Calculated properties

r2SCAN0 gives tetragonal lithium lutetium fluoride an aggregate shear modulus of 37.8 GPa, an E_iso of 100 GPa, an isotropic Poisson's ratio of 0.327, a stiffness matrix element C11 of 142 GPa, a stiffness matrix element C12 of 61.6 GPa and a stiffness matrix element C13 of 70.2 GPa.
Experimentally, LaPdBi (F-43m) has a Young's modulus of 83 GPa (half-Heusler, polycrystal, spark plasma sintered, PEM). r²SCAN predicts that LaPdBi (F-43m) has an aggregate shear modulus of 34.7 GPa, an E_iso of 90.4 GPa, an isotropic Poisson's ratio of 0.302, a stiffness matrix element C11 of 134 GPa, a stiffness matrix element C12 of 47.1 GPa and a stiffness matrix element C13 of 47.1 GPa.
In the lab, MoSe2 (P63/mmc) shows a C11 of 191 GPa (single crystal, micro-Brillouin light scattering) and a C12 of 49 GPa (single crystal, micro-Brillouin light scattering). optB88-vdW gives 2H-molybdenum diselenide an aggregate shear modulus of 30.8 GPa, an E_iso of 75.9 GPa, an isotropic Poisson's ratio of 0.230, a stiffness matrix element C11 of 168 GPa, a stiffness matrix element C12 of 42.5 GPa and a stiffness matrix element C13 of 11.6 GPa.
Measurements on ZrSi2 (Cmcm) find a Young's modulus of 234.8 GPa (ceramic, 293 K, hot pressed, grain size 20-30 um) and a Poisson's ratio of 0.22. r²SCAN predicts that ZrSi2 (Cmcm) has an aggregate shear modulus of 101 GPa, an E_iso of 240 GPa, an isotropic Poisson's ratio of 0.193, a stiffness matrix element C11 of 249 GPa, a stiffness matrix element C12 of 77.3 GPa and a stiffness matrix element C13 of 87.1 GPa.